Computed values

Crystal & Symmetry & System & Functional & Remark & Formation energy [eV per atom] & measured \\
\hline
B4AsSb3 & Amm2 & - & DFT (PBEsol) & - & 0.3 & - \\
PbCaTi2O6 & P4/mmm & - & r2SCAN meta-GGA & - & -3.0 & - \\
ScAl2P3 & P-6m2 & - & PET-OMAD-S (machine-learned potential) & - & -0.7 & - \\
MgZnO2 & P-4m2 & - & DFT (PBEsol) & - & -2.1 & - \\
ordered CdSe0.25Te0.75 & R3m & - & DFT (PBEsol) & - & -0.4 & - \\
β-Si3N4 & P63/m & - & PBE+D3(BJ) & doubtful: it includes the strain energy of another functional's geometry & -1.3 & formation enthalpy -828 kJ/mol (powder, 298.15 K, fluorine combustion calorimetry) \\
Al2PAs & R3m & - & PET-OMat-S (machine-learned potential) & - & -0.5 & - \\
BaPb2Ti3O9 & Cmmm & - & r2SCAN meta-GGA & - & -2.9 & - \\
Al3NPAs & Imm2 & - & r2SCAN meta-GGA & - & -0.7 & - \\
WGe2SiO8 & P3 & - & DFT (PBEsol) & doubtful: it includes the strain energy of another functional's geometry & -1.9 & - \\
β-PtTi & - & - & rSCAN & doubtful: it includes the strain energy of another functional's geometry & -0.8 & - \\
KScRu2O6 & P4/mmm & - & DFT (PBE) & doubtful: it includes the strain energy of another functional's geometry & -1.4 & - \\
PbZnSeTe & R3m & - & DFT-LDA & - & -0.3 & - \\
PbCaHfSnO6 & F-43m & - & MACE-MPA-0 (machine-learned potential) & - & -2.5 & - \\
Ho3FeB7 & Cmcm & - & DFT (PBE) & - & -0.6 & - \\
Cr4OF11 & C2 & - & PBE+U & - & -2.9 & - \\
ScBiSe2Te & R3m & - & PBE+D3(BJ) & - & -0.9 & - \\
YAlGa4N6 & Cm & - & r2SCAN meta-GGA & doubtful: it includes the strain energy of another functional's geometry & -0.9 & - \\
Ti3CN2 & C2/m & C2/m-type ordering & r2SCAN meta-GGA & - & -1.7 & - \\
Zr3Si3N8 & C2 & - & WC & doubtful: it includes the strain energy of another functional's geometry & -1.2 & - \\
InBN2 & P-6m2 & - & rev-vdW-DF2 & - & 1.1 & - \\
Cu2GaInO4 & P-3m1 & - & DFT (PBE) & - & -1.2 & - \\
CaTi2S4 & C2/m & - & DFT-LDA & doubtful: it includes the strain energy of another functional's geometry & -1.8 & - \\
Pb2ZnSe2Te & Immm & - & DFT-LDA & doubtful: it includes the strain energy of another functional's geometry & -0.3 & - \\